Within GGA-PBE, AuMnSn (F-43m) is found to have a cell length a of 6.371 Å, a calculated density of 9.520 g/cc and a mean nearest-neighbour distance of 2.759 Å. As measured, it has a = 6.333 Å (powder X-ray diffraction).
the barium zirconium titanium oxide Ba3ZrTi2O9 (#164) (+1.5% shear strain between [0001] and [1-100]) was studied in GGA-PBEsol, where its me* equals 0.60 m_e.
Within GGA-PBEsol, GeSi3O8 (C2/m) is found to have a shortest O–neighbor distance in the first coordination shell of 1.764 Å and a longest center-to-vertex distance in the O coordination polyhedron of 1.898 Å.
ScYSi2O7 (#5) was studied in r²SCAN (remark: doubtful: it includes the strain energy of another functional's geometry), where its formation energy per atom equals -3.52 eV per atom.
Within HSE06@PBE, PbSnS3 (Pnma) is found to have a computed minimum direct energy gap of 1.782 eV. Measurements on it find a band gap of 1.05 eV (orthorhombic).
zinc-blende GaAs was studied in GGA-PBE, where its V/N equals 24.0 A^3/atom. Measurements on it find a volume of 22.59 Å³/atom (diffraction).
cubic PbCsBr3 (+2% uniaxial strain along [110]) was studied in HSE06@PBE, where its computed minimum direct energy gap equals 1.948 eV.
matlockite-type BaFCl (P4/nmm) (at 4.5 GPa) was studied in GGA-PBE, where its mh* (harmonic average over directions) equals 1.423 m_e.
Ba2CoSi3 (Fddd) was studied in GGA-PBE, where its magnetic moment per atom equals 0.00 Bohr magnetons per atom.
GaB3N2As2 (Pmm2) was studied in rVV10, where its calculated density equals 3.954 g/cc, its mean nearest-neighbour distance equals 1.644 Å, its cell length a equals 3.177 Å, its unit cell dimension b equals 6.695 Å, its unit-cell edge length c equals 5.528 Å and its average first-shell bond length around the As site equals 1.984 Å.
Within GGA-PBE, MnFeB8 (P2/m) (+0.75% shear strain between [100] and [010]) is found to have a computed energy band gap of 0.00 eV.
Within PBE+D3(BJ), ZnFeAsCl (#8) (+2.4% biaxial strain in the (001) plane, other dimensions held) is found to have a mean nearest-neighbour distance of 2.405 Å, a shortest Cl–neighbor distance in the first coordination shell of 2.462 Å and a longest center-to-vertex distance in the Cl coordination polyhedron of 2.873 Å.
A 2D sheet of SnGeBi4Se8 was studied in HSE (remark: doubtful), where its ionization potential (IP) equals 5.93 eV.
TiSiO4 (#65) was studied in PET-OMat-S+D3(BJ) (machine-learned potential) (remark: without LO-TO splitting), where its highest Γ-point phonon frequency equals 851 1/cm.
Within SCAN, a 2D sheet of BiSbS3 is found to have a me* of 0.16 m_e.
CdMnSeTe (R3m) was studied in SCAN (remark: not the ground state), where its maximum spin magnetic moment on a single atom equals 4.442 Bohr magnetons.
Within GGA-PBEsol, the barium hafnium titanium oxide Ba3HfTi2O9 (#25) (-0.8% uniaxial strain along [010]) is found to have a me* of 0.73 m_e.
Sn2Ge5Si (#6) was studied in GGA-PBEsol, where its V/N equals 25.2 A^3/atom.
Within LAK, Zr3TiO8 (I-42m) is found to have a computed energy band gap of 3.95 eV.
Within GGA-PBE, Cd2AsCl (#156) is found to have a second-order elastic constant C44 of 4.96 GPa.
Within LDA, a 2D sheet of iron bismuth selenide FeBi2Se4 (+6% biaxial strain in its plane) is found to have a vacuum work function of 5.42 eV.
Within GGA-PBE, CsAu3SbCl (P3m1) is found to have a me* of 0.22 m_e.
AlGaAsSb (#160) was studied in PBE+D3(BJ), where its mh* (harmonic average over directions) equals 0.116 m_e.
Within AM05, the barium calcium ruthenium oxide BaCaRu2O6 (#38) is found to have a D(E) averaged from about 0.2 eV below to about 0.2 eV above EF of 0.571 states/eV per atom, a spin polarisation of the electronic states near the Fermi level of 7.36 % and a maximum spin magnetic moment on a single atom of 1.141 Bohr magnetons.
Within GGA-PBEsol, rock-salt SnAs is found to have a V/N of 23.3 A^3/atom.
Within r²SCAN, LiCsTeO4 (#82) is found to have a formation energy per atom of -1.62 eV per atom.
Within GGA-PBE, the tungsten molybdenum silicide W2MoSi6 (#21) (+0.5% biaxial strain in the (001) plane) is found to have a strain energy per atom of 0.809 meV atom⁻¹ and an average in-plane stress (tensile positive) of 1.963 GPa.
the rhenium molybdenum oxide Re2MoO9 (#65) was studied in MACE-MPA-0 (machine-learned potential), where its V/N equals 15.3 A^3/atom.
Within rSCAN, La2ScAlO6 (P4/mmm) (at 4.5 GPa) is found to have a computed minimum direct energy gap of 3.412 eV.
YBa2Cu3O7 (Pmmm) (-4.5% biaxial strain in the (010) plane) was studied in LDA, where its D(E) averaged from about 0.4 eV below to about 0.4 eV above EF equals 0.364 states/eV per atom.
Within GGA-PBEsol, the scandium gallium nitride Sc3Ga2N5 (#12) is found to have a calculated density of 5.426 g/cc, a mean nearest-neighbour distance of 2.164 Å, a cell length a of 10.16 Å, a unit cell dimension b of 3.109 Å, a unit-cell edge length c of 7.599 Å and a cell angle beta (conventional cell) of 118.6 degrees.
α-Sc was studied in r²SCAN, where its D(E) averaged from about 0.4 eV below to about 0.4 eV above EF equals 1.677 states/eV per atom, its isotropic shear modulus μ (Hill approximation) equals 29.24 GPa, its E_VRH equals 74.66 GPa, its second-order elastic constant C11 equals 100.2 GPa, its second-order elastic constant C12 equals 44.14 GPa and its second-order elastic constant C13 equals 28.98 GPa. As measured, it has a shear modulus of 29.1 GPa (α, close-packed hexagonal, 300 K), a Young's modulus of 74.4 GPa (α, 300 K), a C11 of 98.6 GPa (single crystal, 300 K), a C12 of 45.7 GPa (α, hexagonal close-packed, single crystal, 293 K, adiabatic) and a C13 of 29.4 GPa (α, close-packed hexagonal, single crystal, 300 K).